MS1 predicts that Lu2PdAg (space group P4/mmm) (remark: doubtful) has a mean Fermi velocity of 5.966 10⁵ m/s.

TM predicts that Sc6Al2CO (space group Fm-3m) has an energy of formation of -1.1 eV/atom.

LDA predicts that orthorhombic Ni4CoMn (space group Pmm2) (pressure: 20 GPa) (remark: doubtful) has a volume of 9 Å³/atom.

HSE12s predicts that AlB2-type ScB2 (under biaxial strain of -0.8% in the (0001) plane) has a density of states within about 0.2 eV of the Fermi level of 0.227 states/eV per atom, a mean Fermi velocity of 7.316 10⁵ m/s, an energy relative to the unstrained cell of 2.307 meV/atom and a mean in-plane stress, positive in tension of -4.759 GPa.

PBEsol+DMFT predicts that cubic Zn2TiMg (space group Fm-3m) has a largest lasting moment of a d shell in the paramagnet of 0.353 μB, a largest instantaneous moment of a d shell of 1.857 μB and a mass enhancement of the quasiparticles of 1.287.

GGA-PBEsol gives rhombohedral GaAgS2 (space group R-3m) an energy relative to the P3m1 structure of 14.84 meV/atom.

r²SCAN predicts that rhombohedral Hg3Pb4S6Se (space group R3m) (pressure: 1 GPa) has a density of 6.563 g/cm³, a mean distance to the nearest neighbour of 2.662 Å and a mean distance from the Pb site to its 4 nearest neighbours of 2.848 Å.

HSE06 gives Nb2V4N3 (space group C2) a volume of 11 Å³/atom.

SG4 gives tetragonal Zn2Hg5Se7 (space group I-4m2) an energy of formation of -0.3 eV/atom.

PET-MAD-S 1.6 (machine-learned potential) gives akimotoite (MgSiO3) ([1-100] axis strained uniaxially by -1.5%) an energy relative to the unstrained cell of 2.428 meV/atom and a uniaxial stress, positive in tension of -5.967 GPa.

WC predicts that cubic Rh4ScMg (space group F-43m) has a density of states within about 0.2 eV of the Fermi level of 0.784 states/eV per atom.

PET-OMAD-S (machine-learned potential) predicts that monoclinic InLuSe2 (space group Cm) has a shear modulus (Hill average) of 20.62 GPa, a Young's modulus (Hill average) of 52.79 GPa, a Poisson's ratio (Hill average) of 0.280, a longitudinal speed of sound in a polycrystal of 3.080 km/s, a transverse speed of sound in a polycrystal of 1.703 km/s and an elastic Debye temperature of 190.3 K.

LDA predicts that monoclinic ScInRb2S4 (space group P2/m) (remark: doubtful: it includes the strain energy of another functional's geometry) has an energy of formation of -1.4 eV/atom.

GGA-PBEsol predicts that tetragonal InSn2Au (space group I4/mmm) has a volume of 23 Å³/atom.

GGA-PBEsol predicts that ε-Ti2N (space group P42/mnm) has a lowest optical phonon at the zone centre (negative if imaginary) of 77.15 cm⁻¹.

SCAN gives rhombohedral Ga2NAs (space group R3m) a volume of 17 Å³/atom.

HSE06 predicts that rhombohedral Sn2LaNaO6 (space group R3) has a calculated band gap of 3.8 eV.

GGA-PBEsol gives orthorhombic Pt3ScLu2Li3Si3 (space group Imm2) a lowest optical phonon at the zone centre (negative if imaginary) of 64.32 cm⁻¹.

GGA-PBEsol gives tetragonal AuLaO (space group P4/nmm) a lowest optical phonon at the zone centre (negative if imaginary) of 48.14 cm⁻¹.

HSE06 predicts that Zr3Pt (space group Pm-3n) has a shear modulus (Hill average) of 25.90 GPa, a Young's modulus (Hill average) of 73.20 GPa, an elastic constant C11 of 228.4 GPa, an elastic constant C12 of 96.43 GPa, an elastic constant C44 of 12.19 GPa and a Poisson's ratio (Hill average) of 0.413.

MACE-MPA-0 (machine-learned potential) gives cubic Lu2BaS4 (space group Fd-3m) a volume of 29 Å³/atom. When Lu2BaS4 (Pnma) is measured, the volume is 24.44 Å³/atom (293 K, diffraction).

PET-OMat-S (machine-learned potential) predicts that Sc2PN (space group P4/mmm) (at 1.5 GPa) (remark: without LO-TO splitting) has a top optical phonon of 425 cm-1.

GGA-PBEsol predicts that tetragonal NiRh2HgC (space group P4/mmm) has a lowest optical phonon at the zone centre (negative if imaginary) of 90.21 cm⁻¹.

SCAN+rVV10 predicts that cubic GaIr2Sc (space group Fm-3m) (under biaxial strain of -2% in the (110) plane) has a density of states within about 0.2 eV of the Fermi level of 0.075 states/eV per atom, an energy relative to the unstrained cell of 17.24 meV/atom and a mean in-plane stress, positive in tension of -10.28 GPa.

optPBE-vdW gives KAuICl (space group R3m) (remark: doubtful: it relaxed to a cell whose proportions differ from the given one's by over 8%; without LO-TO splitting) a top optical phonon of 288 cm-1.

GGA-PBEsol predicts that trigonal Ni2PtFe3 (space group P3m1) has a volume of 12 Å³/atom.

r²SCAN predicts that TaRuZnNi (space group Pmmm) has a density of 12.29 g/cm³, a mean distance to the nearest neighbour of 2.615 Å, a lattice constant a of 3.392 Å, a lattice constant b of 3.982 Å, a lattice constant c of 4.064 Å and a mean distance from the Zn site to its 12 nearest neighbours of 2.702 Å.

optB88-vdW gives tetragonal AuNiRhTa (space group I-4m2) a density of states within about 0.2 eV of the Fermi level of 0.411 states/eV per atom and a mean Fermi velocity of 4.846 10⁵ m/s.

HSE06 gives tetragonal ZnAu2GeS4 (space group I-42m) a mean electron mass of 0.11 m_e.

PET-OMAD-S (machine-learned potential) gives orthorhombic ordered AlAs0.5Sb0.5 (space group Pmn2_1) (pressure: 1.5 GPa) a volume of 25 Å³/atom.

r2SCAN+SOC predicts that Ta3Mo2WB6 (space group C2) has an energy of formation of -0.7 eV/atom.

GGA-PBEsol predicts that CsCl-type RuSc has a Poisson's ratio (Hill average) of 0.335, a longitudinal speed of sound in a polycrystal of 5.542 km/s, a transverse speed of sound in a polycrystal of 2.761 km/s and an elastic Debye temperature of 366.7 K.